Calculated properties

Crystal & Space group & System & measured & Theory & Volume per atom [A^3/atom] \\
\hline
RuBiO3 & R3c & +1.5% biaxial strain parallel to (0001) & - & DFT-PBEsol & 12 \\
VTiO4 & P-421m & -3% biaxial strain parallel to (100) & - & DFT-PBEsol & 10 \\
Ni9PtFeMn & Amm2 & +3% uniaxial strain parallel to [100] & - & DFT-PBEsol & 11 \\
Al8Co4Sc & I4/mmm & - & - & PET-OMat-S (machine-learned potential) & 14 \\
Ga3PAs2 & Imm2 & - & - & PET-MAD-S 1.6 (machine-learned potential) & 22 \\
SnPb4SeTe4 & R3m & - & - & DFT-PBEsol & 32 \\
Rb2HfF6 & P-3m1 & - & volume = 17.43 Å³/atom (diffraction) & PET-OMat-S (machine-learned potential) & 18 \\
Nb2InC MAX phase & P63/mmc & -0.75% biaxial strain in the (11-20) plane & - & DFT-PBEsol & 15 \\
MoTaSb2Cl2 & P-6m2 & - & - & DFT (LDA) & 20 \\
Cd2SSe & Cm & - & - & DFT-r2SCAN & 27 \\
Fe2MoB4 & Immm & +1.5% uniaxial strain parallel to [001] & unstrained Fe2MoB4 (Immm): volume = 8.47 Å³/atom (diffraction) & DFT-PBEsol & 8 \\
IrTi3Si4 & Pm & +0.5% biaxial strain parallel to (001) & - & DFT-r2SCAN & 14 \\